GGA-PBEsol gives the (010) surface of Cs2AgNbS4 in Fddd (7.0 Å film) a CBM depth below vacuum of 2.53 eV.
r2SCAN+D3(BJ)-ATM gives Sc6TeO12(10-11) surface in R-3, #148 (11.8 Å slab) a CBM depth below vacuum of 2.91 eV.
mBEEF predicts that a (110) slab of tin selenide (SnSe) in I4/mmm, #139 (9.1 Å slab) has a CBM depth below vacuum of 4.19 eV. As measured, SnSe (orthorhombic (GeS-type, Pnma)) has an electron affinity of 4.03 eV ((100) face, photoemission plus optical absorption).
HSE06+D3 gives a 2D sheet of indium sulfide (In2S3) in Cmc21, #36 (1L) a CBM depth below vacuum of 4.51 eV.
r²SCAN gives the (001) surface of Rb2VSe5 in C2 (4.9 Å film) (remark: not the ground state) a CBM depth below vacuum of 2.80 eV.
LDA gives the neutral selenium vacancy (next to 1 Ga and 3 Rh) in a sheet of RhGaSe3 (20-atom host supercell) (remark: doubtful) a CBM depth below vacuum of 4.74 eV.
rev-vdW-DF2 predicts that the (001) surface of CdHfF6 in Fm-3m (8.4 Å film) has a CBM depth below vacuum of 4.91 eV.
r2SCAN+D4 predicts that AgCd2GaSe4(010) surface in Cm, #8 (4.2 Å slab) has a CBM depth below vacuum of 3.71 eV.
r²SCAN gives ordered Rb0.5K2.5P(11-20) surface in P3m1, #156 (8.5 Å slab) a CBM depth below vacuum of 1.99 eV.
LAK predicts that Li2TaO3(010) surface in C2/m, #12 (4.4 Å slab) has a CBM depth below vacuum of 2.77 eV.
HSE gives scheelite-type lithium lutetium fluoride(001) surface (10.5 Å slab) a CBM depth below vacuum of 1.53 eV.
WC predicts that the (110) surface of antifluorite Li2S in Fm-3m (12.0 Å film) has a CBM depth below vacuum of 1.88 eV.
r2SCAN+rVV10+SOC gives LaAuS2(001) surface in Pmma, #51 (11.5 Å slab) a CBM depth below vacuum of 3.56 eV.
LDA predicts that a 2D sheet of SnZnSSe in R3m, #160 (1L) (remark: doubtful) has a CBM depth below vacuum of 4.21 eV.
LDA gives the (100) surface of Zn2GaPN4 in I-4 (4.5 Å film) a CBM depth below vacuum of 5.08 eV.
LDA gives a sheet of Zr3S2Se4 in C2/m (1 layer) a CBM depth below vacuum of 5.43 eV.
r²SCAN predicts that the (11-20) surface of CsLaSTe in R3m (11.2 Å film) has a CBM depth below vacuum of 2.12 eV.
PBE0@PBE gives wolframite-type magnesium tungstate(001) surface in P2/c, #13 (9.9 Å slab) a CBM depth below vacuum of 3.05 eV.
HSE gives the (100) surface of In4AlAs2Sb3 in Imm2 (6.6 Å film) a CBM depth below vacuum of 4.37 eV.
HSE predicts that ordered Cd0.5Zn0.5S(100) surface in P-4m2, #115 (13.8 Å slab) has a CBM depth below vacuum of 3.84 eV.
TASK gives a sheet of Hf5S8Se2 a CBM depth below vacuum of 4.60 eV.
LDA predicts that a 2D sheet of ordered SnSe1.5Te0.5 in Pmn21, #31 (N = 2 layers) (remark: doubtful) has a CBM depth below vacuum of 5.43 eV.
HSE03 predicts that CuAlSTe(010) surface in Cc, #9 (7.9 Å slab) has a CBM depth below vacuum of 3.56 eV.
HISS predicts that a sheet of HgPtCl6 in C2/m (2 layers) has a CBM depth below vacuum of 5.14 eV.
GGA-PBEsol predicts that InGaAsSb(110) surface in P2221, #17 (4.3 Å slab) has a CBM depth below vacuum of 3.84 eV.
HISS+SOC predicts that a 2D sheet of CdHgAsBr in Pmma, #51 (1L) has a CBM depth below vacuum of 3.64 eV.
r2SCAN+D3(BJ) gives a sheet of GeGaSbSe in P3m1 (1 layer) (remark: doubtful) a CBM depth below vacuum of 4.02 eV.
HLE16 gives the (110) surface of K3BAs2 in C2/c (12.6 Å film) a CBM depth below vacuum of 1.51 eV.
r²SCAN predicts that Tl2RuCl2Br4(001) surface in C2/m, #12 (5.8 Å slab) has a CBM depth below vacuum of 5.90 eV.
r²SCAN gives Hg2ZnTe3(100) surface in I-4m2, #119 (9.0 Å slab) a CBM depth below vacuum of 4.04 eV.
HSE predicts that the (100) surface of Pb4SnSe5 in C2/m (18.6 Å film) has a CBM depth below vacuum of 3.78 eV.
HSE06@PBE gives CdHgZnTe3(11-20) surface in P3m1, #156 (9.0 Å slab) a CBM depth below vacuum of 3.74 eV.